Simulation summary

formula & space group & system & functional & remark & result & expt. \\
\hline
KCrSe2 & R-3m & +1.5% biaxial strain in the (0001) plane & PBE & - & unit-cell parameter a 3.918 Å; lattice parameter c 22.02 Å; volumetric mass density 4.239 g cm⁻³; average nearest-neighbor distance 2.775 Å; shortest Se–neighbor distance in the first coordination shell 2.608 Å; maximum distance from Se to its first-shell neighbors 2.608 Å & unstrained KCrSe2 (R-3m): a = 3.806, c = 22.222 Å (295 K, powder X-ray diffraction) \\
Si$_{3}$Ge$_{2}$Sn & Imm2 & - & PBE0 & - & calculated bandgap 1.61 eV & - \\
Ge$_{2}$Sc$_{2}$Te$_{5}$ & P-3m1 & - & GW (G₀W₀@PBE) & - & calculated smallest valence-to-conduction band gap at the same k-point 1.027 eV & - \\
Hf$_{2}$Zr$_{2}$NbN$_{5}$ & R3m & -4.5% biaxial strain in the (0001) plane & PBE & - & average volume per atom 11.1 Å^3/atom & - \\
PdIn$_{2}$ & C2/m & on the lattice of AgIn2 & LDA & - & mean density of states in a window of roughly ±0.2 eV centred on E$_{F}$ 0.407 states/eV per atom; average Fermi velocity 8.678 10⁵ m/s & - \\
WTi$_{3}$C$_{4}$ & R-3m & +1.6% biaxial strain in the (10-10) plane, other dimensions held & PET-OMAD-S (machine-learned potential) & - & elastic strain energy 9.878 meV per atom; average of the two in-plane principal stresses (tension taken as positive) 9.578 GPa & - \\
K$_{3}$MoBr$_{6}$ & Fm-3m & on the lattice of K3MoCl6 & PBEsol & - & maximum atom-resolved spin moment 2.232 μ_B & - \\
hcp Re & P63/mmc & at 2.5 GPa & r²SCAN & - & volumetric change -0.611 % & - \\
SI$_{2}$ & P4$_{2}$/mnm & - & LDA & - & harmonic mean of the directional hole effective masses 0.543 m_0; C11 19.37 GPa; C12 16.70 GPa; C13 5.76 GPa; C33 66.03 GPa & - \\
simple cubic Sb & - & - & PBE & - & average volume per atom 30.7 Å^3/atom & volume 31.55 Å³/atom (diffraction) \\
ordered Sn$_{0.5}$Ge$_{0.5}$ & P6$_{3}$mc & at 6 GPa & PBE & - & ΔH relative to the zinc blende (B3) phase 14.74 meV per atom & - \\
ordered Sc$_{0.5}$Ga$_{0.5}$N & P4/mmm & - & r²SCAN & - & C44 172.6 GPa & - \\
ordered Hf$_{0.5}$Ti$_{0.5}$N & P4/mmm & - & SevenNet-0 (machine-learned potential) & - & bulk modulus B 284 GPa & - \\
AgCo & P-6m2 & - & PBE & doubtful: it includes the strain energy of another functional's geometry & enthalpy of formation 0.46 eV per atom & - \\
alpha-Sn & Fd-3m & - & PET-MAD-S 1.6 (machine-learned potential) & - & average volume per atom 35.6 Å^3/atom & volume 34.19 Å³/atom (diffraction) \\
AlMoN2 & P63/mmc & - & PBEsol & - & mean density of states in a window of roughly ±0.2 eV centred on E$_{F}$ 0.311 states/eV per atom & - \\
ordered In$_{0.5}$Al$_{0.5}$P$_{0.5}$As$_{0.5}$ & R3m & - & r²SCAN & - & calculated bandgap 1.27 eV & - \\
Sc$_{2}$SeTe$_{2}$ & - & nanosheet & PBEsol & without LO-TO splitting & highest optical phonon frequency at Γ 256 cm^-1 & - \\
Rb$_{2}$Pd$_{3}$S$_{4}$ & Fmmm & - & HSEsol & - & calculated smallest valence-to-conduction band gap at the same k-point 2.301 eV & - \\
In6GaN2As5 & R3m & - & PBEsol & - & volumetric mass density 5.862 g cm⁻³; average nearest-neighbor distance 2.398 Å; unit-cell parameter a 4.026 Å; lattice parameter c 70.31 Å; average distance from the N site to its 4 nearest neighbors 2.325 Å & - \\
MoReSSe$_{3}$ & P3m1 & - & PET-OMat-S (machine-learned potential) & doubtful: it includes the strain energy of another functional's geometry & enthalpy of formation -0.41 eV per atom & - \\
CoNiCu2 & Pmm2 & +1.5% uniaxial strain along [001] & PBE & - & mean density of states in a window of roughly ±0.2 eV centred on E$_{F}$ 0.998 states/eV per atom; average Fermi velocity 2.591 10⁵ m/s; spin polarization near the Fermi level -61.29 %; maximum atom-resolved spin moment 1.672 μ_B; elastic strain energy 1.514 meV per atom; σ (uniaxial, tension positive) 3.148 GPa & - \\
La$_{2}$FeAlO$_{6}$ & P4/mmm & - & MACE-MPA-0 (machine-learned potential) & - & bulk modulus B 176 GPa & - \\
SnS2O6 & Pa-3 & - & MACE-MPA-0 (machine-learned potential) & - & bulk modulus B 59 GPa & - \\
Pb2ZrTiO6 & P4/mmm & on the lattice of Ba2ZrTiO6 & HSEsol & - & calculated smallest valence-to-conduction band gap at the same k-point 3.243 eV & - \\
orthorhombic MgGeN$_{2}$ & - & -2.25% biaxial strain in the (001) plane & PBEsol & - & calculated bandgap 2.77 eV & MgGeN2 (Pna21): band gap 4.28 eV (film, optical transmittance) \\
B1 BaSe & - & - & WC & - & calculated smallest valence-to-conduction band gap at the same k-point 1.996 eV & smallest direct gap 3.66 eV (NaCl structure, 2 K, at X) \\
ZrTiO4 & I-4m2 & on the lattice of HfZrO4 & PBE & - & calculated smallest valence-to-conduction band gap at the same k-point 2.378 eV & unstrained ZrTiO4 (alloy, Pbcn): band gap 3.65 eV (diffuse reflectance at room temperature) \\
YSi$_{2}$VO$_{8}$ & I-4m2 & on the lattice of InSi2VO8 & PBE & - & average nearest-neighbor distance 1.703 Å; average distance from the Y site to its 8 nearest neighbors 2.248 Å & - \\
ordered Ge$_{0.25}$Si$_{0.75}$O$_{2}$ & C2 & -0.5% uniaxial strain along [010] & GW (G₀W₀@PBE) & - & calculated smallest valence-to-conduction band gap at the same k-point 8.076 eV & - \\
Zr$_{5}$AuSn$_{3}$ & P6$_{3}$/mcm & - & SevenNet-l3i5 (machine-learned potential) & - & enthalpy of formation -0.58 eV per atom & - \\
LaLuB$_{6}$C$_{6}$ & R3m & - & PET-OMat-S (machine-learned potential) & doubtful: it relaxed to a cell whose proportions differ from the given one's by over 8% & average volume per atom 10.0 Å^3/atom & - \\